Simulation summary

Ba4Se3Te (I4/mmm), +1% uniaxial strain along [110], other dimensions held
functional: r2SCAN
computed smallest direct gap: 2.245 eV

CsK2AsO4 (I-42m), at 5 GPa
functional: r2SCAN
lattice constant a: 6.246 Å
lattice constant c: 7.400 Å
density: 4.027 g/cm³
mean distance to the nearest neighbour: 2.075 Å

Sn4PbS2Se3 (Imm2), at 2 GPa
functional: r2SCAN
lattice constant a: 4.171 Å
lattice constant b: 5.905 Å
lattice constant c: 20.86 Å
density: 6.357 g/cm³
mean distance to the nearest neighbour: 2.917 Å
shortest distance from Pb to its first shell of neighbours: 2.951 Å

LuFCl2 (C2/c), at 4 GPa
functional: r2SCAN
lattice constant a: 8.646 Å
lattice constant b: 5.513 Å
lattice constant c: 6.628 Å
density: 5.956 g/cm³
mean distance to the nearest neighbour: 2.403 Å
shortest distance from Cl to its first shell of neighbours: 2.698 Å

CuAu2In (P4/mmm)
functional: MS0
volume: 16.4 Å³ per atom

Zr3TiS8 (R-3m)
functional: r2SCAN
highest zone-centre vibration of the computed cell: 342.0 cm⁻¹

Ca2In3GaTe8 (Pm), +2.4% biaxial strain in the (010) plane
functional: PBEsol
lowest optical phonon at the zone centre (negative if imaginary): 23.98 cm⁻¹

K2TlAsBr6 (R3)
functional: SevenNet-l3i5 (machine-learned potential)
volume: 38.8 Å³ per atom

Hf2Zr2Se4STe3 (Pm)
functional: HSE06+D3(BJ)
density of states within about 0.4 eV of the Fermi level: 0.110 states/eV per atom

ZnPd2Cu (Fm-3m)
functional: LDA
formation energy: -0.40 eV per atom

RhAsSe (P213), at 10 GPa
functional: LDA
computed smallest direct gap: 1.411 eV

zinc-blende beryllium sulfide (F-43m), -1.5% biaxial strain in the (111) plane
functional: DD-RSH-CAM
computed smallest direct gap: 7.092 eV

NiRhPt4Al6 (I4/mmm)
functional: r2SCAN
volume: 14.0 Å³ per atom

MgCdZn2O4 (I-42m)
functional: SevenNet-l3i5 (machine-learned potential)
shear modulus (Hill average): 33.45 GPa
Young's modulus (Hill average): 91.51 GPa
elastic constant C11: 140.9 GPa
elastic constant C12: 106.4 GPa
elastic constant C13: 103.9 GPa
elastic constant C33: 131.1 GPa

cobalt disilicide (CoSi2) (P4/mmm)
functional: WC
magnetic moment: 0.06 μB per atom

tetragonal silicon disulfide (I-42d), -0.8% biaxial strain in the (100) plane
functional: HSE06+BSE
refractive index at 589 nm with excitons: 2.522

M'-type lutetium tantalate
functional: PET-OMat-S (machine-learned potential)
mean lattice thermal conductivity at 300 K: 5.429 W/(m K)
mean lattice thermal conductivity at 300 K with a single isotope of each element: 5.432 W/(m K)

MgTl2Se4 (R-3m)
functional: M06-SX
computed band gap: 0.95 eV

zinc oxide (ZnO) (F-43m), +0.8% biaxial strain in the (110) plane
functional: r2SCAN0
computed smallest direct gap: 3.333 eV
measured: unstrained ZnO (zinc blende, F-43m): band gap = 3.27 eV

Rh2Ga2Ge (P-3m1)
functional: HSE06
volume: 15.4 Å³ per atom

CB4Cl6O (R3m)
functional: LDA
volume: 18.3 Å³ per atom
measured: volume = 22.69 Å³/atom (292 K, diffraction)

Sc3Zn2Ga (P-3m1), +1.6% biaxial strain in the (0001) plane, other dimensions held
functional: r2SCAN
density of states within about 0.2 eV of the Fermi level: 0.690 states/eV per atom
energy relative to the unstrained cell: 6.263 meV/atom
mean in-plane stress, positive in tension: 3.287 GPa

AgZr3 (I4/mmm)
functional: MS-B86bl
volume: 21.2 Å³ per atom
measured: AgZr3 (P4/mmm): volume = 20.78 Å³/atom (diffraction)

BeGePAs (I2_12_12_1)
functional: PET-MAD-S 1.6 (machine-learned potential)
bulk modulus: 76 GPa

SrCu2Ag3 (R3m)
functional: PBEsol+D3(BJ)
formation energy: 0.06 eV per atom

PbZnS2 (R-3m)
functional: HSE06
density: 6.637 g/cm³
mean distance to the nearest neighbour: 2.689 Å
lattice constant a: 3.873 Å
lattice constant c: 19.45 Å
mean distance from the Zn site to its 6 nearest neighbours: 2.606 Å

Ba2SrCaS4 (P2/m), +0.75% uniaxial strain along [100]
functional: HSE06
lowest optical phonon at the zone centre (negative if imaginary): 69.13 cm⁻¹

TaCu (Cmcm)
functional: r2SCAN
formation energy: 0.12 eV per atom

Cu2PbGe3As6 (P1)
functional: PBEsol
density of states within about 0.4 eV of the Fermi level: 0.162 states/eV per atom
highest zone-centre vibration of the computed cell: 266.3 cm⁻¹
energy of mixing from CuGe2As3 and CuPb2As3 in the Cc structure: 11.06 meV/atom

TiNb2WN4 (Pmm2)
functional: PBEsol
density of states within about 0.2 eV of the Fermi level: 0.204 states/eV per atom
shear modulus (Hill average): 215.2 GPa
Young's modulus (Hill average): 534.8 GPa
Poisson's ratio (Hill average): 0.242
longitudinal speed of sound in a polycrystal: 8.020 km/s
transverse speed of sound in a polycrystal: 4.678 km/s

antifluorite sodium sulphide (Fm-3m)
functional: PET-OMAD-S (machine-learned potential)
bulk modulus: 28 GPa
measured: bulk modulus = 49.4 GPa (antifluorite, isothermal, literature value used as model input)

V2WIn (P4/mmm), on the lattice of Ti2WIn
functional: PBEsol
remark: without LO-TO splitting
highest zone-center phonon: 246 cm⁻¹